DFT results

Task: estimate the r²SCAN+rVV10 result for monoclinic MnVP$_8$ (C2).
Answer: volume 15.2 Å3/atom

Task: estimate the r²SCAN+rVV10 result for monoclinic Sn$_2$IrRhTi$_2$ (P2$_1$/m) (ISPIN = 1).
Answer: volume 17.5 Å3/atom

Task: estimate the r²SCAN+rVV10 result for triclinic V$_3$Mn$_3$Ni$_2$O$_{12}$ (P1).
Answer: density ρ 5.32 g/cm^3, E$_{hull}$ (compound itself excluded from the hull) 19 meV per atom, E$_{coh}$ 5.65 eV atom⁻¹ and density of states at the Fermi level 0.13 per eV per atom

Task: estimate the PBE result for trigonal Li$_8$SiAs (P$\bar{3}$m1).
Answer: E$_{form}$ -0.39 eV atom⁻¹

In experiments on Mn4N (Pm-3m), the saturation moment per atom is 0.228 μB (powder, 77 K, Faraday balance).
Q: What does r2SCAN give for antiperovskite Mn$_4$N?
A: The net magnetization is 1.16 μB per atom.

Task: estimate the r2SCAN result for hexagonal CuLi$_5$N$_2$ (P6/mmm).
Answer: E$_{form}$ -0.42 eV atom⁻¹

Q: What does HSE06+D3 give for tetragonal ZrSiTe (P4/nmm)?
A: The net magnetization is 0.00 μB per atom.

Q: What does PBE give for Li7MgSi2 (P21/m)?
A: The net magnetization is 0.00 μB per atom.